Calculated properties

We ran DFT-LDA on CaPtPd2 in P4/mmm and found that its density of states within about 0.2 eV of the Fermi energy is 0.924 states/eV per atom and its average v_F is 3.329 10⁵ m/s.

We ran LDA (VWN) on ZrIrNiSn in R3m and found that its density of states within about 0.2 eV of the Fermi energy is 0.766 states/eV per atom and its average v_F is 3.092 10⁵ m/s.

When Ca4AgTiN2 in Amm2 is calculated with DFT-LDA, the density of states within about 0.2 eV of the Fermi energy is 0.547 states/eV per atom, the spin polarization near the Fermi level is 30.08 % and the maximum spin magnetic moment on a single atom is 2.126 μ_B.

We ran GGA-PBEsol on LuScMn4C4 in F222 (under biaxial strain of +1.2% in the (001) plane) and found that its density of states within about 0.2 eV of the Fermi energy is 0.761 states/eV per atom, its energy difference ΔE with respect to the unstrained lattice is 3.804 meV/atom and its mean in-plane stress σ_∥ (positive = tensile) is 4.659 GPa.

We ran r2SCAN meta-GGA on Ti5N4 in I4/m and found that its density of states within about 0.2 eV of the Fermi energy is 0.536 states/eV per atom.

When SrCa4Mg in P4/mmm is calculated with LDA+U, the density of states within about 0.2 eV of the Fermi energy is 1.159 states/eV per atom.

We ran r2SCAN-L on Rh3NiCu2 in P4mm and found that its density of states within about 0.2 eV of the Fermi energy is 1.270 states/eV per atom.

We ran GAM on Sc5Co in C2/m and found that its density of states within about 0.2 eV of the Fermi energy is 1.344 states/eV per atom.

We ran r2SCAN+SOC on beta-Cu3Ti and found that its density of states within about 0.2 eV of the Fermi energy is 0.617 states/eV per atom.

When Ti8In in I4/mmm is calculated with revTPSS, the density of states within about 0.2 eV of the Fermi energy is 1.221 states/eV per atom.

We ran rVV10 on VMnFeGa in F-43m (+3.6% uniaxial strain along [111]) and found that its density of states within about 0.2 eV of the Fermi energy is 0.715 states/eV per atom, its average v_F is 1.808 10⁵ m/s, its spin polarization near the Fermi level is -86.13 %, its maximum spin magnetic moment on a single atom is 0.887 μ_B, its magnetocrystalline anisotropy per atom (positive favours an easy axis over an easy plane) is 0.007 meV/atom and its magnetocrystalline anisotropy constant K (K > 0 for an easy axis) is 0.088 MJ/m³.

When SrCaMg2Zn2Ge4 in C222 (under uniaxial strain of +2% in the [001] direction) is calculated with r2SCAN meta-GGA, the density of states within about 0.2 eV of the Fermi energy is 0.234 states/eV per atom, the energy difference ΔE with respect to the unstrained lattice is 1.616 meV/atom and the axial stress under uniaxial loading (tensile positive) is 1.308 GPa.

We ran HSE12 on Sc4RhCo2Hg in R-3m ((0001) plane strained biaxially by +2.4%, remaining dimensions unchanged) and found that its density of states within about 0.2 eV of the Fermi energy is 0.284 states/eV per atom, its spin polarization near the Fermi level is 23.50 % and its maximum spin magnetic moment on a single atom is 1.901 μ_B.

We ran HSE06 hybrid DFT on MnRhNiZn in Pmmm and found that its density of states within about 0.2 eV of the Fermi energy is 0.252 states/eV per atom, its spin polarization near the Fermi level is -20.23 % and its maximum spin magnetic moment on a single atom is 4.125 μ_B.

When CuPtO3 in R-3 is calculated with r2SCAN meta-GGA, the density of states within about 0.2 eV of the Fermi energy is 0.798 states/eV per atom.

When AlB2-type CrB2 in P6/mmm is calculated with r2SCAN meta-GGA, the density of states within about 0.2 eV of the Fermi energy is 0.344 states/eV per atom, the average v_F is 3.787 10⁵ m/s, the spin polarization near the Fermi level is 63.31 % and the maximum spin magnetic moment on a single atom is 2.070 μ_B. Experimentally, it has an ordered moment of 0.5 μB (hexagonal C32 (AlB2-type), single crystal, for Cr, neutron scattering).

When NbRuCu4 in F-43m is calculated with r2SCAN+rVV10, the density of states within about 0.2 eV of the Fermi energy is 0.555 states/eV per atom.

We ran HSE06 hybrid DFT on Ti2Ir3Ni2Al3 in P4mm and found that its density of states within about 0.2 eV of the Fermi energy is 0.362 states/eV per atom.

We ran SCAN+rVV10 on Zr5Cu2In in I4/mmm and found that its density of states within about 0.2 eV of the Fermi energy is 0.824 states/eV per atom.

We ran r2SCAN meta-GGA on Ti5Mn4Cu in P4/mmm and found that its density of states within about 0.2 eV of the Fermi energy is 0.966 states/eV per atom.

When Hf4ZnGaN2 in P-6m2 is calculated with mBEEF, the density of states within about 0.2 eV of the Fermi energy is 0.297 states/eV per atom.

We ran r2SCAN+SOC on La2Pd4Al3Si in P-4m2 (under biaxial strain of +0.8% in the (100) plane) (remark: doubtful) and found that its density of states within about 0.2 eV of the Fermi energy is 0.582 states/eV per atom.

When Ge6Pb2O in P-3m1 is calculated with GGA-PBEsol, the density of states within about 0.2 eV of the Fermi energy is 0.381 states/eV per atom.

We ran vdW-DF-C09 on Ti3MoAl2 in P-3m1 (under uniaxial strain of -1.5% in the [0001] direction) (remark: doubtful: the average over energy may be far from the value at the Fermi level itself, and can even change the other way) and found that its density of states within about 0.2 eV of the Fermi energy is 0.451 states/eV per atom.

We ran BEEF-vdW on 4H-silver in P6_3/mmc (applied [1-100]–[11-20] shear of +1.5%) and found that its density of states within about 0.2 eV of the Fermi energy is 0.283 states/eV per atom, its average v_F is 13.93 10⁵ m/s, its energy difference ΔE with respect to the unstrained lattice is 0.163 meV/atom and its τ_shear is 0.252 GPa.

We ran GGA-PBEsol on CuAuAgIn in Pmm2 and found that its density of states within about 0.2 eV of the Fermi energy is 0.320 states/eV per atom.

We ran r2SCAN meta-GGA on Ta2NiSi2 in P4/mbm and found that its density of states within about 0.2 eV of the Fermi energy is 0.536 states/eV per atom, its modulus of rigidity (Hill average) is 104.2 GPa, its Young's modulus (Voigt–Reuss–Hill average) is 269.7 GPa, its stiffness matrix element C11 is 317.1 GPa, its stiffness matrix element C12 is 135.2 GPa and its stiffness matrix element C13 is 190.8 GPa.

We ran WC on K2AlF6 in P-3m1 (at 5 GPa) and found that its density of states within about 0.2 eV of the Fermi energy is 1.355 states/eV per atom.

We ran r2SCAN meta-GGA on Tl2CuCl2Br2 in I4/mmm (under biaxial strain of +1% in the (110) plane) and found that its density of states within about 0.2 eV of the Fermi energy is 0.491 states/eV per atom, its energy difference ΔE with respect to the unstrained lattice is 0.778 meV/atom and its mean in-plane stress σ_∥ (positive = tensile) is 0.528 GPa.

When Ge3Se2S in Amm2 (under biaxial strain of -1.6% in the (001) plane) is calculated with rev-vdW-DF2, the density of states within about 0.2 eV of the Fermi energy is 0.084 states/eV per atom, the energy difference ΔE with respect to the unstrained lattice is 3.150 meV/atom and the mean in-plane stress σ_∥ (positive = tensile) is -1.322 GPa.

We ran DFT-LDA on Mo4AuGeC2 in P-6m2 (uniaxial ε_[11-20] = -2.4%, ε_⊥ = 0) and found that its density of states within about 0.2 eV of the Fermi energy is 0.562 states/eV per atom.

When A15 Cr3Rh (under biaxial strain of +0.5% in the (001) plane) is calculated with DFT-LDA, the density of states within about 0.2 eV of the Fermi energy is 1.653 states/eV per atom.